Substitutional Sb on the As site (SbAs) (site 3 of 3) in monoclinic ScAs₃S₆ (P2₁/m, monoclinic) (substituted fraction x = 1/12) was studied in r2SCAN+D3(BJ), where its computed largest gap near E_F equals 0.762 eV and its computed electronic gap between occupied and empty levels equals 0.762 eV.
Within HSE06, substitutional Ge on the P site (GeP) (next to 1 P) in orthorhombic Ba₅P₄ (Cmce, orthorhombic) (substituted fraction x = 1/16) (remark: doubtful) is found to have a computed largest gap near E_F of 0.654 eV.
Substitutional Br on the Cl site (BrCl) in trigonal Y₂H₂ClI₃ (P3m1, trigonal) (substituted fraction x = 1/4) was studied in HSE06+D3(BJ), where its computed largest gap near E_F equals 3.840 eV and its computed electronic gap between occupied and empty levels equals 3.840 eV.
Within PBEsol, neutral antisite Na on the Ti sublattice (NaTi) in trigonal NaTi₂Cl₆ (P3̄1m, trigonal) (27-site supercell) (remark: doubtful: it relaxed to a cell whose proportions differ from the given one's by over 8%) is found to have a computed largest gap near E_F of 2.168 eV and a computed electronic gap between occupied and empty levels of 0.267 eV.
N substituting for O (site 2 of 2) in Gd3YO6 (R-3) (8.33% N) was studied in DD-r2SCANH (remark: doubtful), where its computed largest gap near E_F equals 3.379 eV.
Within TPSS, substitutional Mg on the Pb site (MgPb) in galena (PbS) (Fm3̄m, cubic) (12.5% Mg substitution) is found to have a computed largest gap near E_F of 0.384 eV and a computed electronic gap between occupied and empty levels of 0.384 eV. Experiment gives undoped PbS (cubic, Fm-3m) a band gap of 0.41 eV (298 K).
Within HSE06, substitutional Sb on the Zn site (SbZn) in orthorhombic Cd₃ZnO₄ (Pmn2₁, orthorhombic) (substituted fraction x = 1/4) is found to have a computed largest gap near E_F of 1.383 eV and a computed electronic gap between occupied and empty levels of 0.000 eV. When undoped Cd3ZnO4 (alloy, Fm-3m) is measured, the optical gap is 2.8 eV.
Within WC, substitutional Br on the F site (BrF) (5-fold site) in monoclinic K₂ZrF₆ (C2/c, monoclinic) (substituted fraction x = 1/24) is found to have a computed largest gap near E_F of 4.457 eV and a computed electronic gap between occupied and empty levels of 4.457 eV.